Calculated properties

At the MACE-MPA-0 (machine-learned potential) level, BaTi3O6 [P4/mmm] shows an atomic volume of 12.3 Å³ per atom.
At the MACE-MPA-0 (machine-learned potential) level, SrMgZnN2 [P2/c] shows an atomic volume of 14.1 Å³ per atom.
At the PBE level, FeNiCu$_{3}$Al$_{5}$ [Cm, monoclinic] shows an atomic volume of 14.3 Å³ per atom.
According to PBEsol+D3(BJ), tetragonal KSbF$_{6}$ [P4$_{2}$/mcm, tetragonal] (under 10 GPa) has an atomic volume of 13.2 Å³ per atom.
At the PET-OMAD-S (machine-learned potential) level, In$_{2}$GaN$_{3}$ [P3m1, trigonal] shows an atomic volume of 14.1 Å³ per atom.
At the PBEsol level, MnFe$_{2}$Ni$_{9}$ [P$\bar{3}$m1, trigonal] ((0001)-plane biaxial strain: -0.75%) shows an atomic volume of 10.6 Å³ per atom.
According to PBE, HoMn$_{9}$Ge$_{2}$ [I4$_{1}$/amd, tetragonal] has an atomic volume of 13.0 Å³ per atom.
At the PBEsol level, ordered Hf$_{0.5}$Zr$_{0.5}$CrN$_{2}$ [Pmm2, orthorhombic] shows an atomic volume of 10.0 Å³ per atom.
According to PET-OMAD-S (machine-learned potential), Ga$_{5}$AlN$_{6}$ [P3m1, trigonal] has an atomic volume of 11.2 Å³ per atom.
According to r2SCAN, PbGeC2 [P-4m2] (+2% uniaxial strain along [110]) has an atomic volume of 15.0 Å³ per atom.
At the LDA level, YScAl$_{2}$N$_{4}$ [Pmm2, orthorhombic] (uniaxial strain ε = -1.5% along [100]) shows an atomic volume of 10.3 Å³ per atom.
According to SevenNet-l3i5 (machine-learned potential), SnPbSi$_{6}$ [P$\bar{4}$2m, tetragonal] has an atomic volume of 25.1 Å³ per atom.
According to r2SCAN, Li$_{2}$PdCd [Fm$\bar{3}$m, cubic] has an atomic volume of 15.0 Å³ per atom.
According to MS2, ordered Ge$_{0.875}$Si$_{0.125}$ [Cmm2, orthorhombic] has an atomic volume of 22.5 Å³ per atom.
According to PBE, BaNiSn$_{4}$ [Pnma, orthorhombic] has an atomic volume of 28.6 Å³ per atom.
At the r2SCAN level, ordered W$_{0.5}$Mo$_{0.5}$O$_{2}$ [Cmmm, orthorhombic] (uniaxial strain ε = -1.5% along [010]) shows an atomic volume of 10.9 Å³ per atom.
At the PBEsol level, chalcopyrite ZnSiAs$_{2}$ shows an atomic volume of 21.3 Å³ per atom.
At the PBEsol level, OsGe [P2$_{1}$3, cubic] ((111)-plane biaxial strain: -0.8%) shows an atomic volume of 14.4 Å³ per atom.
At the PBE level, TiVO$_{3}$ [R$\bar{3}$, rhombohedral] ((0001)-plane biaxial strain: +2%) (remark: not the ground state) shows an atomic volume of 10.5 Å³ per atom.
According to PBEsol, HfNbTi2O8 [P422] (-0.8% biaxial strain in the (100) plane) (remark: doubtful: the cells may differ in a second way, such as a distortion that only some of them made, so their differences needn't come from the stated change) has an atomic volume of 10.0 Å³ per atom.
According to PBE, Ta$_{2}$NbSi$_{6}$ [C222, orthorhombic] ((100)-plane biaxial strain: +0.8%) has an atomic volume of 14.9 Å³ per atom.
According to GFN1-xTB (tight binding), ordered Sn$_{0.5}$Ge$_{0.4}$Si$_{0.1}$ [Cm, monoclinic] (uniaxial strain ε = +2% along [010]) has an atomic volume of 28.1 Å³ per atom.
According to PBE, MgZn4S5 [R3m] has an atomic volume of 20.7 Å³ per atom.
At the PET-MAD-S 1.6 (machine-learned potential) level, In [I4/mmm, tetragonal] shows an atomic volume of 26.0 Å³ per atom. In experiments on it, the volume is 26.02 Å³/atom (diffraction).
According to r2SCAN, CsHgSb [P6$_{3}$/mmc, hexagonal] has an atomic volume of 40.8 Å³ per atom.
According to PBE, SnSi$_{5}$C$_{6}$ [Cm, monoclinic] ((001)-plane biaxial strain: -3%) has an atomic volume of 10.8 Å³ per atom.
According to PET-OMAD-S (machine-learned potential), ordered Hf$_{0.5}$Ti$_{0.5}$TaSi$_{4}$ [Pm, monoclinic] ((001)-plane biaxial strain: -2.4%) has an atomic volume of 14.4 Å³ per atom.
At the PET-OMat-S (machine-learned potential) level, FeNiB$_{2}$ [Amm2, orthorhombic] shows an atomic volume of 8.0 Å³ per atom.
At the r2SCAN level, ordered InP$_{0.5}$Sb$_{0.5}$ [R3m, rhombohedral] (uniaxial strain ε = -1.5% along [0001]) shows an atomic volume of 30.1 Å³ per atom.
At the GFN1-xTB (tight binding) level, anatase (TiO$_{2}$) ((110)-plane biaxial strain: -0.5%) shows an atomic volume of 10.1 Å³ per atom. When unstrained TiO2 (I41/amd) is measured, the volume is 11.37 Å³/atom (298 K, diffraction).
At the PBEsol level, In2PAs [P-4m2] shows an atomic volume of 26.7 Å³ per atom.
At the PBEsol level, ordered NiGe$_{0.5}$Si$_{0.5}$ [P2$_{1}$/m, monoclinic] ((001)-plane biaxial strain: -2.4%) shows an atomic volume of 12.2 Å³ per atom.